As measured, Ni (Fm-3m) has a C12 of 143.2 GPa (single crystal, 303 K, rectangular parallelepiped resonance), a C44 of 125 GPa (fcc), an ordered moment of 0.62 μB (for Ni, neutron scattering), a Poisson's ratio of 0.31 (polycrystal, 295 K), a longitudinal speed of sound of 5630 m/s (from measured elastic properties) and a transverse speed of sound of 3078 m/s (293 K, unmagnetised, hard). When Ni [Fm-3m, No. 225] is calculated with DFT-PBEsol, the c<sub>12</sub> is 186.8 GPa, the c<sub>44</sub> is 152.4 GPa, the largest single-site spin moment (m<sub>max</sub>) is 0.649 μB, the Poisson's ratio (Hill) is 0.295, the longitudinal wave velocity of the polycrystalline aggregate is 6.341 km s⁻¹ and the polycrystalline shear wave velocity is 3.417 km s⁻¹.

We ran DFT (LDA) on Mo<sub>2</sub>IrCo [P3m1, No. 156] (biaxially strained by +1% in the (0001) plane) and found that its net magnetic moment μ is 0.15 Bohr magnetons per atom.

We ran r2SCAN+rVV10 on Hf<sub>5</sub>Co<sub>4</sub>Ni [P4/mmm, No. 123] (biaxially strained by +3% in the (001) plane) and found that its net magnetic moment μ is 0.44 Bohr magnetons per atom.

When ErTlSeTe [R3m, No. 160] is calculated with DFT (r2SCAN) (remark: doubtful: it includes the strain energy of another functional's geometry), the formation energy from the elements is -1.47 eV/atom.

When LiMn2S4 [I41/amd] (on the lattice of LiMn2Se4) is calculated with DFT (LDA) (remark: doubtful), the near-Fermi-level density of states (DOS, window half-width ≈ 0.4 eV) is 0.578 states/eV per atom and the spin polarization around the Fermi energy is 27.57 %.

We ran DFT-PBE on CoMn [Pm-3m] and found that its near-Fermi-level density of states (DOS, window half-width ≈ 0.2 eV) is 0.890 states/eV per atom, its spin polarization around the Fermi energy is 82.65 %, its modulus of rigidity (Hill average) is 104.1 GPa, its isotropic Young's modulus in the Voigt–Reuss–Hill (VRH) scheme is 265.1 GPa, its c<sub>11</sub> is 295.3 GPa and its c<sub>12</sub> is 144.6 GPa.

When Pb2TiSnO6 [P4/mmm] is calculated with DFT (r2SCAN) (remark: doubtful), the average electron effective mass is 0.77 m_e.

When ordered AlSb<sub>0.25</sub>As<sub>0.75</sub> [Amm2, No. 38] is calculated with DFT (LDA), the formation energy from the elements is -0.36 eV/atom.

When YIn<sub>2</sub>AlN<sub>4</sub> [I4/mmm, No. 139] is calculated with PET-OMAD-S (machine-learned potential), the V/N is 12.1 Å³ per atom.

We ran SevenNet-l3i5+D3(BJ) (machine-learned potential) on In2GaAlS6 [R3] and found that its modulus of rigidity (Hill average) is 21.17 GPa, its isotropic Young's modulus in the Voigt–Reuss–Hill (VRH) scheme is 58.56 GPa, its c<sub>11</sub> is 138.4 GPa, its c<sub>12</sub> is 83.28 GPa, its c<sub>13</sub> is 50.31 GPa and its c<sub>33</sub> is 117.3 GPa.

When Nb<sub>2</sub>VN<sub>3</sub> [P-6m2, No. 187] is calculated with DFT (LDA), the near-Fermi-level density of states (DOS, window half-width ≈ 0.4 eV) is 0.214 states/eV per atom.

We ran DFT (r2SCAN) on ordered Hg<sub>0.25</sub>Mg<sub>0.75</sub>S<sub>0.5</sub>Se<sub>0.5</sub> [P3m1, No. 156] (biaxially strained by -3% in the (11-20) plane) and found that its V/N is 24.6 Å³ per atom.

When B6N5P [R32] is calculated with GFN1-xTB (tight binding) (remark: doubtful), the orientationally averaged effective hole mass (harmonic average) is 0.710 m_e.

We ran DFT-PBE on TiGeCSi [P3m1] and found that its near-Fermi-level density of states (DOS, window half-width ≈ 0.2 eV) is 0.133 states/eV per atom.

When D023 MnPd<sub>3</sub> [I4/mmm, No. 139] (ferromagnetic) is calculated with PW91 (remark: doubtful), the near-Fermi-level density of states (DOS, window half-width ≈ 0.4 eV) is 0.826 states/eV per atom and the spin polarization around the Fermi energy is 0.46 %.

When HgBeS2 [P-6m2] is calculated with rVV10, the formation energy from the elements is -0.39 eV/atom.

When ordered Cd<sub>0.5</sub>Zn<sub>0.5</sub>S [P6<sub>3</sub>mc, No. 186] is calculated with DFT-PBE, the formation energy from the elements is -0.69 eV/atom.

When BeZn<sub>2</sub> [Amm2, No. 38] (biaxially strained by -1% in the (100) plane) is calculated with DFT-PBE, the V/N is 12.5 Å³ per atom.

When GaAlO3 [R3] (+1.5% biaxial strain in the (0001) plane) is calculated with DFT-PBE, the V/N is 10.1 Å³ per atom.

When K5Sr2As3 [I4/mmm] is calculated with DFT-PBE, the V/N is 36.8 Å³ per atom.

We ran DFT-PBEsol on TiSi<sub>3</sub>O<sub>8</sub> [P3m1, No. 156] (ε_[1-100] = +1.2%, uniaxial) and found that its energy difference ΔE with respect to the unstrained lattice is 0.827 meV/atom and its uniaxial stress (+ tensile, − compressive) is 1.304 GPa.

We ran PET-OMat-S (machine-learned potential) on W<sub>2</sub>VN<sub>3</sub> [P-6, No. 174] and found that its V/N is 10.5 Å³ per atom.

When Th<sub>2</sub>Cu [I4/mcm, No. 140] is calculated with DFT-PBEsol, the modulus of rigidity (Hill average) is 33.70 GPa, the isotropic Young's modulus in the Voigt–Reuss–Hill (VRH) scheme is 88.97 GPa, the c<sub>11</sub> is 132.2 GPa, the c<sub>12</sub> is 66.94 GPa, the c<sub>13</sub> is 57.64 GPa and the c<sub>33</sub> is 116.1 GPa.

When monoclinic Cu<sub>2</sub>GeS<sub>3</sub> is calculated with DFT (LDA), the V/N is 17.5 Å³ per atom.